Benchmark for C12H5Cl5 (P-1)

Volume. Calculations give 13.81 Å³/atom with r2SCAN+rVV10. Measurements give 14.60 Å³/atom (296 K, diffraction).